C3H11ClNOP (P-1): calculated and measured properties

### Volume
| source | value | notes |
|---|---|---|
| r2SCAN+rVV10 | 9.65 Å³/atom | calculated |
| measured | 9.91 Å³/atom | 106 K, diffraction |